compound; symmetry; system; theory; remark; result; experiment
51R-SiC; R3m; +1.2% uniaxial strain along [0001]; PBEsol; -; average volume per atom 10.5 Å³ per atom; unstrained SiC (51-layer polytype, R3m): volume 10.34 Å³/atom (diffraction)
CsRb2TcO4; I-4; -; HSE06; doubtful: two programs disagree under PBEsol; formation energy per atom -1.56 eV atom⁻¹; -
LiYTi₂O₆; R3; cell parameters taken from LiScTi₂O₆; PBEsol; doubtful; reciprocal of the direction-averaged inverse hole effective mass 2.722 mₑ; -
Ca2Fe2N3; C2/m; -; r²SCAN; -; near-Fermi-level density of states (DOS, window half-width ≈ 0.2 eV) 0.663 states/eV per atom; -
Ti4CrN5; I4/mmm; -; MACE-MPA-0 (machine-learned potential); -; formation energy per atom -1.51 eV atom⁻¹; -
Zn2Si2P3Sb; C2; on the lattice of Zn2Si2P3As; r2SCAN+D3(BJ)+SOC; -; electron band mass 0.31 mₑ; -
FePtNi₄; C2/m; -; MACE-MPA-0 (machine-learned potential); -; average volume per atom 12.0 Å³ per atom; -
CdSr₂O₃; C2/c; -; PBEsol; -; formation energy per atom -2.22 eV atom⁻¹; -
Pt₄S₃Se₃Te₂; Cm; sheared by +5.4% between the [100] and [010] axes; r2SCAN+D3(BJ); -; calculated bandgap 0.00 eV; -
Ru₃IrNiAl₅; P4mm; -; SevenNet-l3i5 (machine-learned potential); -; "GH 59.71 GPa; E_VRH 162.9 GPa; second-order elastic constant C11 312.2 GPa; second-order elastic constant C12 151.0 GPa; second-order elastic constant C13 148.8 GPa; second-order elastic constant C33 285.3 GPa"; -
Y₄PSb₃; Cmmm; -; HSE06; -; near-Fermi-level density of states (DOS, window half-width ≈ 0.2 eV) 0.086 states/eV per atom; -
Pt₃Pd₂In; Fddd; -; TASK; -; near-Fermi-level density of states (DOS, window half-width ≈ 0.4 eV) 0.753 states/eV per atom; -
Mg₂AgAlTe₄; I4̄2m; (100)-plane biaxial strain: -1.5%; r2SCAN+rVV10; -; "reciprocal of the direction-averaged inverse hole effective mass 0.468 mₑ; strain energy 1.999 meV/atom; mean in-plane stress σ∥ (positive = tensile) -0.671 GPa"; -
URh₂Ge₂; I4/mmm; +2.4% [100] uniaxial strain; HSE12s; -; calculated bandgap 0.00 eV; unstrained URh2Ge2 (phase not stated): band gap 0 eV (a metal, no gap)
Zr₃Se₂; I4/mmm; -; r2SCAN+D3(BJ)-ATM; -; near-Fermi-level density of states (DOS, window half-width ≈ 0.2 eV) 0.314 states/eV per atom; -
NpP; P6₃/mmc; -; PBEsol; -; lowest zone-centre optic mode frequency (negative when imaginary) 84.39 cm^-1; -